{"formula": "ordered Au2Te0.3S0.7", "sg": "P1", "xc": "HSEsol", "magnetic moment [Bohr magnetons per atom]": 0.00}
{"formula": "Be2NbN3", "sg": "P-3m1", "xc": "r2SCAN meta-GGA", "atomic volume [Å3/atom]": 9.2}
{"formula": "Cs2AuSb", "sg": "Cmcm", "xc": "HSE06 hybrid DFT", "theoretical lowest direct bandgap [eV]": 1.79, "calculated density [g/cc]": 5.62, "E_compound − E_competing phases [meV/atom]": -66}
{"formula": "Ti2Ta3SiC4", "sg": "P63/mmc", "xc": "DFT (PBE)", "atomic volume [Å3/atom]": 12.0}
{"formula": "MnS", "sg": "P4/nmm", "xc": "DFT (PBE)", "calculated density [g/cc]": 3.10, "E_coh per atom [eV/atom]": 4.13, "experimental value": "MnS (NaCl type, Fm-3m): cohesive energy = 182.6 kcal/mol; MnS (halite type, Fm-3m): density = 4.076 g/cm³ (X-ray density)"}
{"formula": "CoThI5F", "sg": "P1", "xc": "r²SCAN+U", "site magnetic moment (max.) [Bohr magnetons]": 2.57, "Js [T]": 0.00, "E(lowest non-FM order) − E(FM) [meV per magnetic atom]": -1}
{"formula": "CsPb2ScO6", "sg": "C2/m", "xc": "r²SCAN+rVV10", "incompressibility [GPa]": 47}
{"formula": "Ag2BaGeSe4", "sg": "I222", "xc": "DFT (PBE)", "atomic volume [Å3/atom]": 27.9, "experimental value": "volume = 26.44 Å³/atom (diffraction)"}